Experimentally, LiNbO3 (R3c) has an electron affinity of 1.5 eV.
Q: What does DFT-PBEsol give for the ferroelectric lithium niobate (11-20) surface (10.4 Å slab)?
A: The electron affinity is 3.61 eV.

When the (10-10) surface of ZnO (P63mc) is measured, the electron affinity is 4.6 eV ((10-10) face).
Task: estimate the DFT-PBEsol result for a (10-10) slab of ZnO (zinc oxide) (8.5 Å slab).
Answer: electron affinity 4.84 eV

Q: What does DFT-PBE give for the (110) surface of rock-salt MgSe (space group Fm-3m) (7.8 Å film)?
A: The electron affinity is 3.84 eV.

Task: estimate the DFT-PBEsol result for the HfY₂SiO₇ (0 1 0) surface (space group Cm) (4.6 Å slab).
Answer: electron affinity 1.59 eV

Task: estimate the HSE06@PBE result for the (001) surface of perovskite MgGeO3 (space group Pnma) (7.4 Å film).
Answer: electron affinity 4.53 eV

Q: What does DFT-PBEsol give for the AlGaN₂ (11-20) surface (space group P3m1) (9.4 Å slab)?
A: The electron affinity is 3.55 eV.

Task: estimate the DFT-PBE result for the (010) surface of BiSb (space group P21/m) (6.7 Å film).
Answer: electron affinity 4.30 eV

Task: estimate the DFT (LDA) result for the GaIn₂As₃ (1 0 0) surface (space group I-4m2) (4.2 Å slab).
Answer: electron affinity 4.12 eV